With r²SCAN, we obtain for hexagonal GaHf₃N₂ (space group P6₃/mmc) an atomic volume of 14.1 Å3/atom.

Calculations on monoclinic Ac₂N₄W (space group C2/m) with r²SCAN yield an atomic volume of 17.4 Å3/atom.

Calculations on tetragonal B₂BiCa₂Rh₅ (space group P4/mbm) with r²SCAN yield an atomic volume of 15.1 Å3/atom.

With r²SCAN, we obtain for monoclinic ZrTiO₄ (zirconium titanate) (space group C2/m) an atomic volume of 13.3 Å3/atom.

Calculations on YNbON2 (space group Pmc21) with r²SCAN yield an atomic volume of 13.0 Å3/atom.

With r²SCAN, we obtain for rhombohedral Cu₄Ge₂Mg (space group R-3m) an atomic volume of 14.7 Å3/atom.

Calculations on Ra3AsBr3 (space group Pm-3m) with r2SCAN+rVV10 yield an atomic volume of 44.4 Å3/atom.

Calculations on rhombohedral In₂Ni₉Zr (space group R-3m) with r²SCAN yield an atomic volume of 12.9 Å3/atom.

With r²SCAN, we obtain for orthorhombic Au₆CaMg₂ (space group Immm) an atomic volume of 20.0 Å3/atom.

Calculations on hexagonal DyIn₄Pt₄ (space group P6₃/mmc) with r²SCAN yield an atomic volume of 20.1 Å3/atom.

With r²SCAN, we obtain for tetragonal CaPt₄Sc₃ (space group P4/mmm) an atomic volume of 18.6 Å3/atom.

Calculations on rhombohedral Ba₂BiO₆Sr (space group R-3) with r²SCAN yield an atomic volume of 17.3 Å3/atom.

With r²SCAN, we obtain for CaHfRh (space group P4/nmm) an atomic volume of 24.5 Å3/atom.

Calculations on rhombohedral AmFrPo₂ (space group R-3m) with r2SCAN+rVV10 yield an atomic volume of 44.6 Å3/atom.

With r2SCAN+U, we obtain for triclinic O₇PTi₂V (space group P1) an atomic volume of 11.9 Å3/atom.

Calculations on δ-zirconium dihydride with r²SCAN yield an atomic volume of 9.2 Å3/atom. Experimentally, ZrH2 (I4/mmm) has a volume of 9.25 Å³/atom (diffraction).

With r²SCAN, we obtain for V4Al23 (space group P63/mmc) an atomic volume of 15.8 Å3/atom.

Calculations on Ca2PaF11 (space group Ibam) with r²SCAN yield an atomic volume of 17.2 Å3/atom.

With r²SCAN, we obtain for orthorhombic CaIn₄MgNi₂ (space group Amm2) an atomic volume of 20.2 Å3/atom.

Calculations on tetragonal BaP₂Pt₂ (space group I4/mmm) with r²SCAN yield an atomic volume of 20.8 Å3/atom.

With r²SCAN, we obtain for orthorhombic CsF₄Lu (space group Cmcm) an atomic volume of 21.3 Å3/atom.

With r2SCAN+rVV10, we obtain for orthorhombic NpS₄Sr₂ (space group Pbam) an atomic volume of 26.4 Å3/atom.

Calculations on tetragonal F₈K₂Np (space group I4/mmm) with r2SCAN+U yield an atomic volume of 19.3 Å3/atom.

With r²SCAN, we obtain for orthorhombic BaF₅ISn₂ (space group Pmma) an atomic volume of 20.5 Å3/atom.